{"formula": "Cu3NiO6", "sg": "P-3m1", "xc": "r²SCAN", "volume [Å³/atom]": 12}
{"formula": "Mo2SeS3", "sg": "P3m1", "xc": "vdW-DF3-opt2", "volume [Å³/atom]": 18}
{"formula": "Ni5Al4Si4", "sg": "P-43m", "xc": "r²SCAN", "volume [Å³/atom]": 13}
{"formula": "Mg3ZnS4", "sg": "Pmn21", "xc": "r²SCAN", "volume [Å³/atom]": 22}
{"formula": "Li2MgAl20", "sg": "I4mm", "xc": "r²SCAN", "volume [Å³/atom]": 16}
{"formula": "Zr2Ru3OsSi2", "sg": "Pn-3m", "xc": "r²SCAN", "volume [Å³/atom]": 15}
{"formula": "ZrMo2O8", "sg": "C2", "lab value": "ZrMo2O8 (C2/c): volume = 13.00 Å³/atom (diffraction)", "xc": "r²SCAN+rVV10", "volume [Å³/atom]": 13}
{"formula": "Sc10RuRhPd6CuHg", "sg": "P4/nmm", "xc": "r²SCAN", "volume [Å³/atom]": 18}
{"formula": "MgCdZnTeO6", "sg": "Pna21", "xc": "r²SCAN+rVV10", "volume [Å³/atom]": 12}
{"formula": "Gd16ScAl15O47", "sg": "P1", "xc": "r²SCAN", "volume [Å³/atom]": 11}
{"formula": "stannic selenide", "sg": "I-42d", "lab value": "SnSe2 (P-3m1): volume = 25.64 Å³/atom (diffraction)", "xc": "r²SCAN+rVV10", "volume [Å³/atom]": 31}
{"formula": "scandium sesquitelluride", "sg": "R-3m", "lab value": "Sc2Te3 (Fddd): volume = 29.41 Å³/atom (298 K, diffraction)", "xc": "r²SCANh", "volume [Å³/atom]": 31}
{"formula": "Li2BiSbSe4", "sg": "R-3m", "xc": "r²SCAN+rVV10", "volume [Å³/atom]": 23}
{"formula": "Ta4Bi", "sg": "I4/mmm", "xc": "r²SCAN+rVV10", "volume [Å³/atom]": 21}
{"formula": "Y3ScO6", "sg": "Ia-3", "xc": "HSE", "volume [Å³/atom]": 14}
{"formula": "Nb5Ge2Sb", "sg": "I4/mcm", "xc": "r²SCAN", "volume [Å³/atom]": 18}